{"formula": "WMoS3Te", "sg": "P3m1", "case": "+1.5% biaxial strain in the (0001) plane", "xc": "PBE0@PBE", "theoretical min. direct gap [eV]": 2.221}
{"formula": "AsBaCeNaO6", "sg": "F-43m, No. 216", "xc": "PBE0", "theoretical min. direct gap [eV]": 4.422}
{"formula": "SSeZn2", "sg": "P-4m2, No. 115", "xc": "WC", "theoretical min. direct gap [eV]": 1.325}
{"formula": "MoTe4W", "sg": "P-6m2, No. 187", "xc": "PBE+SOC", "theoretical min. direct gap [eV]": 0.635}
{"formula": "CaSrTi2O6", "sg": "P4/mmm", "xc": "revPBE", "theoretical min. direct gap [eV]": 2.045}
{"formula": "thortveitite-type In2Ge2O7", "sg": "C2/m", "case": "-1.6% uniaxial strain along [100]", "xc": "DFT (PBE)", "theoretical min. direct gap [eV]": 1.873, "experiment": "unstrained In2Ge2O7 (C2/m): band gap = 4.43 eV"}
{"formula": "AlGa2P3", "sg": "P3m1, No. 156", "case": "-1% biaxial strain in the (11-20) plane", "xc": "PBE0@PBE", "theoretical min. direct gap [eV]": 3.335}
{"formula": "BaBiCl8La", "sg": "C2, No. 5", "case": "+2% uniaxial strain along [010], other dimensions held", "xc": "HSE06@PBE", "theoretical min. direct gap [eV]": 4.391}
{"formula": "C2SiSn", "sg": "R3m, No. 160", "xc": "HSE06@PBE", "theoretical min. direct gap [eV]": 3.090}
{"formula": "AlSb", "sg": "F-43m", "case": "+4.5% biaxial strain in the (111) plane, other dimensions held", "xc": "PBE0", "theoretical min. direct gap [eV]": 1.985, "experiment": "unstrained AlSb (F-43m): smallest direct gap = 2.3 eV"}
{"formula": "Ge7Si", "sg": "Pmm2, No. 25", "case": "-3% biaxial strain in the (100) plane", "xc": "HSE06 hybrid DFT", "remark": "doubtful: the step to a band edge, which was taken from another method's bands, may not hold here", "theoretical min. direct gap [eV]": 0.522}
{"formula": "AlBInN3", "sg": "P21, No. 4", "xc": "r2SCAN meta-GGA", "theoretical min. direct gap [eV]": 2.988}
{"formula": "Sc2LuAlO6", "sg": "P-6m2", "xc": "r2SCAN0", "theoretical min. direct gap [eV]": 6.364}
{"formula": "Bi2Ge2Te5", "sg": "Cm, No. 8", "case": "-3% uniaxial strain along [010]", "xc": "HSE06@PBE", "theoretical min. direct gap [eV]": 0.790}
{"formula": "LaLuSc2O6", "sg": "I-42m", "xc": "DFT (PBE)", "theoretical min. direct gap [eV]": 3.457}
{"formula": "KLiS2", "sg": "P63/mmc", "xc": "DFT (PBE)", "theoretical min. direct gap [eV]": 0.803}
{"formula": "Be3Cd3S5Se", "sg": "P3m1, No. 156", "case": "+2% uniaxial strain along [0001]", "xc": "PBEsol+D3", "theoretical min. direct gap [eV]": 1.311}
{"formula": "Al2AsP", "sg": "R3m, No. 160", "case": "-3% uniaxial strain along [0001]", "xc": "HSE06@PBE", "theoretical min. direct gap [eV]": 2.705}
{"formula": "NbO8Sc2Ta", "sg": "P2, No. 3", "xc": "DFT (PBEsol)", "theoretical min. direct gap [eV]": 3.694}
{"formula": "GeSb2SeTe3", "case": "free-standing 2D crystal, -0.5% biaxial strain in its plane", "xc": "HSE06@PBE", "theoretical min. direct gap [eV]": 0.786}
{"formula": "rutile-type F2Ni", "xc": "DFT-LDA", "theoretical min. direct gap [eV]": 0.771, "experiment": "band gap = 9.0 eV"}
{"formula": "wurtzite GeSi", "sg": "P63mc, No. 186", "case": "-0.8% biaxial strain in the (0001) plane", "xc": "GW (G0W0@PBE)", "theoretical min. direct gap [eV]": 1.063}
{"formula": "BaF2", "sg": "P-62m, No. 189", "xc": "HSE06@PBE", "theoretical min. direct gap [eV]": 8.594, "experiment": "BaF2 (fluorite, Fm-3m): smallest direct gap = 11.0 eV (single crystal, Γ15-Γ1 interband transition, above exciton peak, reflection spectra)"}
{"formula": "N4PbSi2", "sg": "P21/m, No. 11", "xc": "DFT (PBE)", "theoretical min. direct gap [eV]": 1.031}